At the DFT-r2SCAN level, Au7Rb4Sn2 (R-3m) (+0.75% uniaxial strain along [0001]) shows a volume of 30.5 Å³/atom. In the lab, unstrained Au7Rb4Sn2 (R-3m) shows a volume of 29.88 Å³/atom (diffraction).
At the DFT-PBE level, Ge5N8Si (Pm) (+0.8% uniaxial strain along [010]) shows a volume of 12.4 Å³/atom.
At the PET-OMat-S+D3(BJ) (machine-learned potential) level, CFKO3Sr (P-6m2) (+2% biaxial strain in the (0001) plane) shows a volume of 16.8 Å³/atom. Measurements on unstrained CFKO3Sr (P-6m2) find a volume of 16.07 Å³/atom (293 K, diffraction).
At the DFT-PBEsol level, Au2NiSn (C2/m) (at 0.5 GPa) shows a volume of 16.9 Å³/atom.
At the DFT (LDA) level, AlGaInO6Sc (R3) (-0.75% uniaxial strain along [0001]) shows a volume of 10.2 Å³/atom.
At the r2SCAN+rVV10 level, Al2GaSb3 (Imm2) shows a volume of 29.1 Å³/atom.
At the MACE-MPA-0 (machine-learned potential) level, MnS4Ti (P21/c) shows a volume of 16.3 Å³/atom.
At the PET-OMat-S (machine-learned potential) level, AuNiPdSn (P3m1) (-3% biaxial strain in the (11-20) plane) shows a volume of 18.3 Å³/atom.
According to DFT-PBEsol, AlCuGeSe4 (I-4) has a volume of 22.7 Å³/atom.
According to DFT-PBE, AsBiGa2 (P-4m2) (-1.5% biaxial strain in the (110) plane) has a volume of 28.0 Å³/atom.
At the WC level, mercuric oxide (HgO) (F-43m) shows a volume of 17.4 Å³/atom. Experimentally, HgO (Imm2) has a volume of 16.13 Å³/atom (diffraction).
According to DFT-r2SCAN, HfO8Zr3 (C2/m) (at 8 GPa) has a volume of 10.6 Å³/atom.
According to PBE+D3(BJ), SbScSe2Te (R3m) has a volume of 26.6 Å³/atom.
According to DFT-r2SCAN, Ga6La (Pm-3m) has a volume of 28.1 Å³/atom.
At the SevenNet-0 (machine-learned potential) level, GeO8Si3 (P-4m2) (at 3 GPa) shows a volume of 17.8 Å³/atom.
At the PET-OMat-S (machine-learned potential) level, Fe5Co2Pt2Mn (P4/mmm) shows a volume of 12.4 Å³/atom.